{"compound": "NiAs-type AlP", "space_group": "P63/mmc", "method": "TPSS", "calculated E_g [eV]": 0.00, "experimental value": "AlP (phase not stated): band gap 2.45 eV (approximate)"}
{"compound": "tetragonal Cd2 S2 Te1 Zn1", "space_group": "I-4m2", "method": "DFT (r2SCAN)", "ΔH_f [eV/atom]": -0.72}
{"compound": "ScNbS4", "space_group": "C2/m", "method": "MS-PBEl", "remark": "doubtful", "directionally averaged hole effective mass (harmonic mean) [m₀]": 1.107}
{"compound": "Cs2HfI6", "space_group": "Fm-3m", "method": "DFT (LDA)", "volume per atom [Å³ per atom]": 39.1, "experimental value": "volume 43.46 Å³/atom (diffraction)"}